Calculated properties

revPBE+D3(BJ) predicts that rhombohedral In6AlP7 (R3m, rhombohedral) has a formation energy from the elements of -0.19 eV per atom. GFN1-xTB (tight binding) predicts that monoclinic W2SSe3 (C2/m, monoclinic) ((100) biaxial strain, ε = +1%) has a volume per atom of 18.7 Å³ per atom. PET-OMat-S (machine-learned potential) predicts that paraelectric lithium niobate (R-3c, rhombohedral) has a volume per atom of 11.1 Å³ per atom. When it is measured, the volume is 10.29 Å³/atom (diffraction). DFT-PBE predicts that orthorhombic GeSnO3 (Amm2, orthorhombic) (remark: without LO-TO splitting) has a top zone-centre optical mode of 667 1/cm.